{"compound": "Nb2MnIn", "space_group": "P4/mmm", "system": "-1.5% biaxial strain in the (001) plane", "method": "HSE", "computed band gap [eV]": 0.0}
{"compound": "orthorhombic In4NAs3", "space_group": "Pmm2", "system": "at the lattice parameters of In4NP3", "method": "HSE", "computed band gap [eV]": 0.0}
{"compound": "triclinic Li2InScSSe3", "space_group": "P1", "method": "HSE", "computed band gap [eV]": 3.3}
{"compound": "tetragonal Fe5GaAl2", "space_group": "I4/mmm", "method": "TM", "computed band gap [eV]": 0.0}
{"compound": "InGaS3", "space_group": "Cmc21", "system": "+1% uniaxial strain along [001]", "method": "r2SCAN+D3(BJ)", "computed band gap [eV]": 2.2, "experiment": "unstrained InGaS3 (P61): band gap = 2.73 eV (imaging spectroscopic ellipsometry)"}
{"compound": "trigonal ordered GaP0.5As0.25Sb0.25", "space_group": "P3m1", "system": "under biaxial strain of -1.5% in the (0001) plane", "method": "r²SCAN", "remark": "doubtful: the gap is so narrow that the bands may be crossed or inverted", "computed band gap [eV]": 0.0}
{"compound": "rhombohedral LiScHf2O6", "space_group": "R3", "system": "at the lattice parameters of LiScPb2O6", "method": "HSE", "computed band gap [eV]": 6.3}
{"compound": "trigonal ScBi3Sb2Te9", "space_group": "P3m1", "method": "vdW-DF2", "computed band gap [eV]": 0.4}
{"compound": "Zr2TiV6Mn3", "space_group": "Immm", "system": "-1% uniaxial strain along [001]", "method": "HSE", "computed band gap [eV]": 0.0}
{"compound": "C8H6F3NO", "space_group": "P-1", "method": "r2SCAN+D3(BJ)-ATM", "computed band gap [eV]": 3.8}
{"compound": "Pd6CuAuIn2", "space_group": "P-1", "system": "+1.6% biaxial strain in the (001) plane", "method": "HSE", "computed band gap [eV]": 0.0}
{"compound": "C7H3F2N", "space_group": "P21/m", "method": "HSE06+D3", "computed band gap [eV]": 4.5}
{"compound": "tetragonal Nb2TiMo", "space_group": "P4/mmm", "method": "r²SCAN", "computed band gap [eV]": 0.0}
{"compound": "tetragonal ScPt5As", "space_group": "P4/mmm", "system": "at the lattice parameters of YPt5As", "method": "r²SCAN", "computed band gap [eV]": 0.0}
{"compound": "tetragonal Ag8Ni", "space_group": "I4/mmm", "system": "under biaxial strain of +1.5% in the (001) plane", "method": "HSE", "computed band gap [eV]": 0.0}
{"compound": "rhombohedral ordered Cd0.25Zn0.75O", "space_group": "R-3m", "system": "+2% equibiaxial strain in (0001), other strain components zero", "method": "PBEsol+D3", "computed band gap [eV]": 0.2, "experiment": "Cd0.25Zn0.75O (alloy, P63mc): band gap = 2.46 eV (film, near-band-edge luminescence)"}
{"compound": "tetragonal Zr2GeSb3", "space_group": "P-4m2", "method": "rSCAN", "computed band gap [eV]": 0.0}
{"compound": "cubic CsNa2Bi", "space_group": "Fm-3m", "system": "at the lattice parameters of CsNa2Sb", "method": "GW (G0W0 from HSE06)", "computed band gap [eV]": 1.3}
{"compound": "triclinic C8H8Fe2N8O4S2", "space_group": "P-1", "system": "under 0.5 GPa", "method": "HSE12s", "remark": "doubtful: a label or description may not fit the structure that was computed", "computed band gap [eV]": 2.8}
{"compound": "Sc3Ag3VSe8", "space_group": "R-3m", "method": "HISS", "computed band gap [eV]": 0.0}
{"compound": "monoclinic Cd6Se5Te", "space_group": "C2/m", "system": "under 2 GPa", "method": "GGA-PBEsol", "computed band gap [eV]": 0.0}
{"compound": "orthorhombic MgIn2SiSn2", "space_group": "Ibam", "system": "at the lattice parameters of MgIn2GaSn2", "method": "HSE", "computed band gap [eV]": 0.0}
{"compound": "Co2TaAl", "space_group": "P4/mmm", "method": "PBEsol+SOC", "computed band gap [eV]": 0.0}
{"compound": "tetragonal TaCo4Si5", "space_group": "P4/mmm", "system": "at the lattice parameters of TaCo4Al5", "method": "r²SCAN", "computed band gap [eV]": 0.0}